DFT results

Calculations on the (201) surface of Mg2GeO4 (Pnma) with r2SCAN+rVV10 yield a surface energy of 1.61 J/m². With DFT (r2SCAN), we obtain for Rb2LaPd5As2 (I4/mmm) a volume of 23.6 Å³ per atom. With r2SCAN+rVV10, we obtain for a neutral Ge vacancy defect in HfGeTe$_4$ (Cmc2$_1$) (germanium chemical potential at its upper limit) a formation energy of 1.43 eV. Calculations on Ta5As4 (I4/m) with DFT (r2SCAN) yield a volume of 18.5 Å³ per atom. In experiments on Ta5As4 (I4/m), the volume is 18.29 Å³/atom (diffraction). Calculations on Tb7FeI12 (R-3) with r2SCAN+rVV10 (remark: 4f moments left out; the magnetic order is undecided) yield a magnetic moment of 0.05 μB per atom. With revTPSS, we obtain for Cr$_2$Si (Fddd) a magnetic moment of 0.00 μB per atom. With r2SCAN+rVV10, we obtain for Zr(BH4)2F2 (Fmm2) a density of 2.17 g/cm³, an energy above competing phases of 25 meV/atom and a cohesive energy of 3.91 eV/atom. With r2SCAN+U, we obtain for La2NiIrO6 (P21/c) a shear modulus of 55 GPa and a Young's modulus of 150 GPa. With DFT (r2SCAN), we obtain for AlIr$_2$Ca$_2$ (Immm) a volume of 20.4 Å³ per atom. Calculations on Ga$_{27}$As$_{25}$N$_2$ (P1) with hybrid DFT (HSE06) yield a calculated band gap with spin-orbit coupling of 0.72 eV, a density of 5.33 g/cm³ and an energy above competing phases of 62 meV/atom. With DFT (r2SCAN), we obtain for MgSrB$_2$O$_5$ (Pbca) a magnetic moment of 0.00 μB per atom. Calculations on Cr$_6$CsTe$_8$ (P-3) with DFT-PBEsol yield a shear modulus of 25 GPa and a Young's modulus of 63 GPa. With DFT (r2SCAN), we obtain for W$_5$Sc$_2$B$_7$ (Cmcm) a density of 11.88 g/cm³, an energy above competing phases of 63 meV/atom, a cohesive energy of 7.06 eV/atom and a states at Fermi level of 0.20 per eV per atom. Calculations on Pt$_2$Ni (P-3m1) with DFT (r2SCAN) yield a magnetic moment of 0.00 μB per atom. Calculations on palladium(II) selenide (PdSe) (P6$_3$/mmc) with DFT (r2SCAN) yield a magnetic moment of 0.00 μB per atom. With DFT (r2SCAN), we obtain for BiAlB$_2$O$_6$ (R-3) an electronic permittivity by r2SCAN of 3.91. Calculations on Ni$_5$Sc$_3$B$_2$ (P4/mbm) with DFT (r2SCAN) yield a bulk modulus of 152 GPa. With r2SCAN+rVV10, we obtain for AlVP$_4$O$_{14}$ (P2$_1$/c) a calculated band gap of 1.65 eV. Calculations on TiHf$_4$N$_5$ (R-3m) with DFT (r2SCAN) yield a formation energy of -1.88 eV per atom. With DFT-PBEsol, we obtain for LiNbO3-type FeScO3 (R3c) a shear modulus of 71 GPa and a Young's modulus of 189 GPa. Calculations on a (0001) slab of Si$_9$C$_9$F (P-3m1) with r2SCAN+rVV10 yield a semilocal electron affinity of 6.05 eV and a semilocal ionisation energy of 7.66 eV. Calculations on a H interstitial defect in Ag$_2$Li$_7$As$_3$ (Cc) with the study of a defect (r2SCAN+rVV10, against HSE06's band edges) yield a defect's formation energy in mid-gap, under the growth that favours it of 1.06 eV. With r2SCANh, we obtain for TcB3O8 (P212121) a calculated least direct gap of 3.84 eV, a density of 2.65 g/cm³ and an energy above competing phases of 33 meV/atom. Calculations on hafnium carbodiimide (Hf(CN$_2$)$_2$) (Pbcn) with hybrid DFT (HSE06) yield a calculated least direct gap of 3.85 eV and a calculated band gap with spin-orbit coupling of 3.86 eV.